Formula  Space group  Functional  Bulk modulus [GPa]  observed
strontium titanium nitride (Sr$_{5}$Ti$_{2}$N$_{6}$)  C2/c  r2SCAN+rVV10  75  -
Ga4BiSb3  P-43m  DFT-PBEsol  49  -
thorium gold silicide (ThAu$_{2}$Si$_{2}$)  I4/mmm  DFT-r2SCAN  137  -
strontium calcium oxide (SrCa$_{2}$O$_{3}$)  P$\bar{3}$m1  DFT-r2SCAN  108  -
strontium cadmium silicide (Sr$_{4}$Cd$_{3}$Si$_{5}$)  P$\bar{6}$m2  DFT-r2SCAN  49  -
Ta$_{2}$W$_{5}$ intermetallic  R$\bar{3}$m  DFT-r2SCAN  285  -
BaGeSi$_{3}$O$_{9}$  P$\bar{6}$c2  DFT-r2SCAN  136  -
monoclinic ZnSiO$_{3}$ pyroxene  -  DFT-r2SCAN  87  bulk modulus 73.9 GPa (single crystal, single-crystal X-ray P-V data to 1.92 GPa)